Compound; Symmetry; Theory; Remark; Calculated band gap [eV]; expt.
Zn₃BeTe₄; I4̄2m; GW (G₀W₀@r²SCAN); -; 3.10; -
OsI₂Cl₈; C2/m; HSE; -; 0.50; -
Cs₃TiF₇; P4/mbm; HSE; -; 5.18; -
Ce₂PuTaN₆; P2₁/c; r²SCAN; -; 0.55; -
Be₂SeS; I4̄2d; GW (G₀W₀@r²SCAN); -; 4.48; -
ScIrSb; F4̄3m; r²SCAN; -; 0.00; -
NaIn(IO₃)₄; P2₁/c; HSE; -; 4.51; -
Zn₄GaAl₅; C2/m; r²SCAN; -; 0.00; -
Mg₂MnTaO₆; P1; HSE; -; 2.56; -
Rb₂VO₂F₃; Pnma; HSE; -; 4.81; -
AgZnSb; C2/m; HSE; -; 0.00; -
EuBi2; I41/amd; r²SCAN+rVV10; -; 0.00; -
ErNiNpO₆; P3̄1c; HSE; 4f levels left out; 2.52; -
FePdPt₂O₆; Cmmm; HSE; -; 1.73; -
potassium pentadecaphosphide; P1̄; HSE; -; 1.99; band gap = 1.8 eV (single crystal, photoluminescence)
MgSb₂Se₄; Cmc2₁; r²SCAN+rVV10; -; 1.31; -
PbMgCdF₆; P3̄1c; HSE; -; 5.63; -
Ba₂TbWO₆; C2/m; HSE; 4f levels left out; 0.88; -
Tm₃B₅O₁₂; Pmna; HSE; 4f levels left out; 7.17; -
Cs3TeO3F3; R3; r²SCAN; -; 3.65; -
La₄CoSn₈; Pmm2; r²SCAN; -; 0.00; -
C₆H₅Cl₃Se; P1̄; HSE; -; 3.02; -
Yb₂RhIrO₆; C2/m; HSE; -; 1.92; -
Mg₄InSn₄; I4/m; r²SCAN; -; 0.00; -
hexagonal cesium cadmium chloride; -; HSE; -; 4.00; optical gap = 4.75 eV (optical absorption)
BaPbTeO6; P312; HSE; -; 3.37; -
MnTiTe₄; P3̄m1; HSE; -; 0.00; -
Sr₂BiFeO₆; I4/m; HSE; -; 1.83; -
Na2Li6PtO6; R-3; HSE; -; 3.80; -
Pt₂AuTe₃; P3̄m1; HSE; -; 0.00; -
C₂₆H₂₄CdF₂N₈O₁₀; P1̄; HSE; -; 4.17; -
Na4P4O8N4H4·2H2O; C2/c; r²SCAN; -; 5.35; -